Crystal & Symmetry & measured & Functional & Volume [Å³/atom] \\
\hline
ErGa₂Al₂ & I4/mmm, tetragonal & - & r2SCAN meta-GGA & 18.5 \\
Tl2O & R-3m & volume = 22.51 Å³/atom (diffraction) & rev-vdW-DF2 & 23.7 \\
AcCuSe₂ & P2₁/c, monoclinic & - & r2SCAN meta-GGA & 26.3 \\
ZrPdPt & I4mm, tetragonal & - & r²SCAN+rVV10 & 17.2 \\